Calculations on Ni2MnHg (Fm-3m) with GGA-PBEsol yield a formation energy per atom of 0.11 eV/atom.
Calculations on HfSr2GeO6 (Fm-3m) with r2SCAN+rVV10 yield an incompressibility of 193 GPa.
When unstrained InP (zincblende, F-43m) is measured, the highest zone-centre phonon is 308.2 cm⁻¹ (4.2 K, quoted from earlier work). With GFN1-xTB (tight binding), we obtain for wurtzite InP (P63mc) (+2.25% shear strain between [11-20] and [1-100]) (remark: without LO-TO splitting) a top zone-centre optical mode of 336 cm⁻¹.
Calculations on Ni8Ge5Si3 (Pm) with GGA-PBE yield a cell volume per atom of 13.2 Å^3/atom.